Q: What does HSE06@PBE give for a 2D form of WMoO6 (Pm) (1 ML)?
A: The calculated band gap is 2.75 eV.

Task: estimate the LDA (VWN) result for TaNb3N4 (C2).
Answer: calculated band gap 0.36 eV

Task: estimate the HSE06@PBE result for Na2MgCl4 (Pbam).
Answer: calculated band gap 6.40 eV

Task: estimate the PBE0 result for PI3 (R-3).
Answer: calculated band gap 3.30 eV

In the lab, GaIn3As4 (alloy, F-43m) shows a band gap of 0.57 eV (13 K, photoluminescence).
Q: What does PBE give for GaIn3As4 (Pmm2)?
A: The calculated band gap is 0.00 eV.

Q: What does LDA give for Zn3CdS2SeTe (Cm)?
A: The calculated band gap is 0.25 eV.

Task: estimate the PBE+D3 result for the (11-20) surface of InGaAlSb3 (P3m1) (4.4 Å film).
Answer: calculated band gap 1.26 eV

Q: What does HSE06 give for ScGaN2(11-20) surface (P3m1) (5.0 Å thick)?
A: The calculated band gap is 2.55 eV.

Task: estimate the PW91 result for ScAlBr5Cl (P1).
Answer: calculated band gap 2.09 eV

Task: estimate the LDA result for a sheet of Sb4S3Te3 (Cm) (2 layers).
Answer: calculated band gap 0.29 eV

Q: What does HSE06 give for MnSeO3(100) surface (Pnma) (9.0 Å thick) (remark: not the ground state)?
A: The calculated band gap is 3.67 eV.

Task: estimate the PBEsol result for NiSi2P3 (Imm2).
Answer: calculated band gap 0.00 eV

In experiments on InN (P63mc), the band gap is 0.7 eV (photoluminescence).
Q: What does HSE06 give for B1 InN?
A: The calculated band gap is 0.98 eV.

Experiment gives Mg2Ge (Fm-3m) a band gap of 0.54 eV (antifluorite, 298 K, indirect).
Task: estimate the r2SCAN result for antifluorite Mg2Ge (Fm-3m).
Answer: calculated band gap 0.42 eV

Q: What does LDA give for a 2D form of Sn2GeSe6 (P-31m) (number of layers: 2)?
A: The calculated band gap is 0.23 eV.

Q: What does HSE06@PBE give for Y3TlZnAs4 (P-43m)?
A: The calculated band gap is 1.37 eV.

Task: estimate the PBE result for MnCoB4 (Pmm2).
Answer: calculated band gap 0.00 eV

Q: What does HSE06@PBE give for GeSi3(010) surface (Pmn21) (H-passivated thin film, t = 7.8 Å)?
A: The calculated band gap is 1.83 eV.

Experimentally, GaAlO3 (alloy, R-3c) has a band gap of 6.45 eV (film, XPS energy-loss onset).
Task: estimate the MS2 result for GaAlO3(11-20) surface (R-3) (9.8 Å thick).
Answer: calculated band gap 2.59 eV

Task: estimate the HSEsol result for Al5P2As3 (R3m).
Answer: calculated band gap 1.95 eV

Q: What does PBEsol give for In4Se3S (P21)?
A: The calculated band gap is 0.43 eV.

Q: What does HSE06@PBE give for In2GaP3 (Imm2)?
A: The calculated band gap is 1.67 eV.

Q: What does PW91 give for In2PSb(11-20) surface (R3m) (4.4 Å thick)?
A: The calculated band gap is 1.50 eV.

Q: What does PBEsol give for Ba3SnRu2O9 (P-3m1)?
A: The calculated band gap is 0.00 eV.

Experimentally, CuCl (F-43m) has a band gap of 3.35 eV.
Task: estimate the HSE06 result for zincblende CuCl (F-43m).
Answer: calculated band gap 2.43 eV

In experiments on TiO2 (P42/mnm), the band gap is 3.0 eV (rutile, direct).
Q: What does LDA give for rutile (TiO2)?
A: The calculated band gap is 1.79 eV.

As measured, bulk BN (phase not stated) has a band gap of 6.4 eV (300 K, indirect).
Task: estimate the HSE06 result for w-BN(10-10) surface (P63mc) (13.2 Å thick).
Answer: calculated band gap 5.26 eV

Q: What does HSEsol give for Sn2Sb2Se5(010) surface (Cm) (11.8 Å thick)?
A: The calculated band gap is 1.52 eV.

Q: What does HSE06 give for GeHf2N4 (P21/m)?
A: The calculated band gap is 2.74 eV.

Task: estimate the r2SCAN result for In4AlP2As3 (Cm).
Answer: calculated band gap 0.80 eV

In experiments on WSSe (P3m1), the optical gap is 1.89 eV (film, 1 layer, 4 K, reflectance contrast and photoluminescence).
Task: estimate the optB88-vdW result for WSSe (P-3m1).
Answer: calculated band gap 0.76 eV

Experimentally, bulk InSbSe3 (Pnma) has a band gap of 0.92 eV (optical measurement).
Task: estimate the LDA result for a 2D form of InSbSe3 (R3m) (number of layers: 2).
Answer: calculated band gap 0.41 eV